PBEsol gives TaNb₃PN₃ (Pm) an energy of formation of -1.1 eV per atom. PBEsol predicts that LiSi2N3 (Cmc21) has an energy of formation of -1.3 eV per atom. r²SCAN gives Al₆PN₅ (Cm) (remark: doubtful: it includes the strain energy of another functional's geometry) an energy of formation of -1.3 eV per atom. PBEsol gives Pd₃IrPt₂Ge₃ (Pm) an energy of formation of -0.4 eV per atom. PBE predicts that PtPdS₄ (P2/m) (remark: doubtful: it includes the strain energy of another functional's geometry) has an energy of formation of -0.3 eV per atom. PBE predicts that ordered Ta₀.₅Nb₀.₅Ga₃ (C2/m) has an energy of formation of -0.2 eV per atom. PBEsol+D3(BJ) gives Li₂CdSiGe₂ (R3m) (remark: doubtful: it includes the strain energy of another functional's geometry) an energy of formation of -0.1 eV per atom. PBE predicts that Pd2PtNi12 (C2/m) has an energy of formation of 0.1 eV per atom. PBEsol predicts that ordered PdSi₀.₅Ge₀.₅ (Pmc2₁) has an energy of formation of -0.6 eV per atom. PET-OMAD-S (machine-learned potential) predicts that HfSeTe (P3m1) (remark: doubtful: it includes the strain energy of another functional's geometry) has an energy of formation of -1.1 eV per atom. PBE gives CdZn₄S₄Te (R3m) an energy of formation of -0.6 eV per atom. PBEsol predicts that NaAu₂CdGe₂ (Imm2) has an energy of formation of -0.1 eV per atom. LDA gives LaI₃ (R-3) an energy of formation of -1.9 eV per atom. Experimentally, LaI3 (Cmcm) has a formation enthalpy of -167.4 kcal/mol, or -1.815 eV/atom (298 K). PBE predicts that PtAs₂ (P-3m1) has an energy of formation of -0.2 eV per atom. Experiment gives PtAs2 (Pa-3) a formation enthalpy of -175.7 kJ/mol, or -0.6071 eV/atom (powder, 298 K, torsion effusion decomposition pressures). LDA gives AlBN₂ (Cm) an energy of formation of -1.3 eV per atom. PBEsol predicts that CrMo₂B₁₂ (Immm) has an energy of formation of -0.2 eV per atom.